DFT results

YTiSi in P4/nmm, tetragonal / r2SCAN / volume 20.7 Å³ per atom
La2FeAlO6 in P21/c, monoclinic / r2SCAN+U / largest atomic moment 4.00 μB / magnetisation 0.00 T / lead of parallel spins over the best other order -12 meV per magnetic atom
Ca2Zn in I4/mmm, tetragonal / isotropic Eliashberg theory in r2SCAN / superconducting temperature by isotropic Eliashberg theory in r2SCAN, with any correction for spin-orbit coupling 0.0 K
Ba2Ge5Si3O18 in P-6, hexagonal / r2SCAN / volume 13.5 Å³ per atom
Sc3Ir2Cu in Cmmm, orthorhombic / r2SCAN, for the best-conducting or the mean polarisation (remark: above a zero of ε1 at 2.53 eV that is too damped to count) / energy of the lowest plasmon for the best-conducting or the mean polarisation 12.71 eV
NaLiS in P4/nmm, tetragonal / r2SCAN / shear modulus 26 GPa / Young's modulus 64 GPa
europium(II) metaborate in Pbcn, orthorhombic / r2SCAN / density 4.62 g/cm³ / energy above competing phases 11 meV/atom / cohesive energy 6.57 eV/atom [measured: density = 4.61 g/cm³]
BaY2Te4 in Pnma, orthorhombic, (101) slab / r2SCAN / surface energy 0.57 J/m²
Hf2Ta2C3 in R-3m, rhombohedral / LDA / density 14.27 g/cm³ / energy above competing phases -1 meV/atom / states at Fermi level 0.22 per eV per atom
zinc blende magnesium telluride / HSE06 / computed band gap 3.33 eV [measured: band gap = 3.5 eV (quoted in the Experimental column of Table 1)]
BiThTe in P4/nmm, tetragonal / r2SCAN+rVV10 / plasma frequency along a 5.22 eV / plasma frequency along b 5.22 eV / plasma frequency along c 1.29 eV / highest plasma frequency of any direction 5.22 eV
AgBiOTe in P4/nmm / r2SCAN+rVV10 / formation energy -0.66 eV per atom